Calculated properties

- PtCu (space group I4_1/amd): PBEsol phonon-limited basal-plane resistivity at room temperature 12.46 micro-ohm cm, phonon-limited resistivity along the c axis at room temperature 12.58 micro-ohm cm, λ 0.187, electron mean free path at room temperature 12.08 nm
- h-ScN (space group P63/mmc): PBEsol V/N 13.1 Å3/atom; vs experimental value: ScN (Fm-3m): volume = 11.39 Å³/atom (diffraction)